r2SCAN+D3(BJ) run on monoclinic ordered Hf0.5Ti0.5Te2 (P2/m) finished: length of lattice vector a = 6.637 Å, lattice parameter b = 3.877 Å, c-axis length = 6.728 Å, density ρ = 7.067 g/cm^3, ⟨d_NN⟩ = 2.801 Å, angle between the a and c axes of the conventional cell = 90.07 deg [measured: c = 6.578 Å (X-ray diffraction, on the paper's own axes)]
r²SCAN run on Sr5CaSn2O2 (I4/mmm) finished: ΔE_f = -1.71 eV/atom
DFT-LDA run on monoclinic AgLiCdO2 (C2/m) (remark: doubtful: it includes the strain energy of another functional's geometry) finished: ΔE_f = -1.07 eV/atom
r²SCAN run on tetragonal LuSeF (P4/nmm) finished: average volume per atom = 16.8 Å³ per atom
PET-OMat-S (machine-learned potential) run on Ga5P3Sb2 (R3m), +3% biaxial strain in the (11-20) plane, other dimensions held finished: elastic strain energy = 18.47 meV per atom, half-trace of the in-plane stress tensor (compression negative) = 3.757 GPa
GGA-PBEsol run on M'-GdTaO4 finished: lowest ω_opt(Γ) (< 0 if imaginary) = 105.7 cm-1
GGA-PBEsol run on monoclinic ordered Mg0.25Cd0.75Se0.25S0.25Te0.5 (Pm) finished: average volume per atom = 29.7 Å³ per atom
GGA-PBEsol run on monoclinic TiGeSi (C2/c) finished: ΔE_f = -0.58 eV/atom
PET-OMat-S (machine-learned potential) run on cubic LiZrPtGa (F-43m) finished: G_H = 61.46 GPa, E_Hill = 158.9 GPa, C11 = 174.8 GPa, C12 = 104.6 GPa, C44 = 89.47 GPa, Poisson's ratio ν_H in the Hill approximation = 0.293
HSE12s run on monoclinic C2MgN2S2 (P2_1/c) finished: calculated lowest direct bandgap = 4.817 eV
GGA-PBEsol run on AlSnS2 (R-3m) finished: lowest ω_opt(Γ) (< 0 if imaginary) = 14.18 cm-1
vdW-DF-cx run on hexagonal NaAlBiH (P6_3mc) finished: harmonic average of the effective mass of holes over crystal directions = 0.151 mₑ
HSE run on Ti3Ag (Pm-3n), -3% biaxial strain in the (001) plane finished: lowest ω_opt(Γ) (< 0 if imaginary) = 123.0 cm-1
GGA-PBEsol run on Mg3Zn3S2Te4 (Cm) (remark: doubtful) finished: harmonic average of the effective mass of holes over crystal directions = 0.502 mₑ
HLE17 run on monoclinic Cs2KCo3Se6 (C2/m) finished: harmonic average of the effective mass of holes over crystal directions = 0.782 mₑ
r2SCAN+D3(BJ)+SOC run on monoclinic SbN2SeS (C2/m) finished: average volume per atom = 24.1 Å³ per atom
r²SCAN run on hexagonal TiNbSiC (P-6m2), on the lattice of TiNbGaC finished: DOS near E_F (about ±0.2 eV) = 0.465 states/eV per atom
r²SCAN run on BeCd3S4 (P-43m), -0.5% biaxial strain in the (001) plane finished: density ρ = 4.466 g/cm^3, ⟨d_NN⟩ = 2.296 Å, shortest bond length from Cd to its first coordination sphere = 2.533 Å, longest Cd–neighbour distance in the first coordination sphere = 2.535 Å, ε_⊥ (normal to the (001) plane) = 0.645 %
HSE run on orthorhombic GaAl3N3Sb (Amm2) (remark: doubtful: it includes the strain energy of another functional's geometry) finished: ΔE_f = -0.45 eV/atom
r²SCAN run on orthorhombic Rb2TlPO4 (Imm2) finished: average volume per atom = 18.9 Å³ per atom
GGA-PBEsol run on MgZn2O3 (P3m1), +4.5% biaxial strain in the (0001) plane, other dimensions held finished: lowest ω_opt(Γ) (< 0 if imaginary) = 84.20 cm-1
GGA-PBEsol run on PbB2SnO6 (R-3) finished: average volume per atom = 12.1 Å³ per atom
r2SCAN+D3(BJ) run on orthorhombic PF3 (Ama2), at 1 GPa finished: calculated lowest direct bandgap = 6.275 eV
HSE run on rhombohedral BaSrLaTaO6 (R3) finished: calculated E_gap = 5.19 eV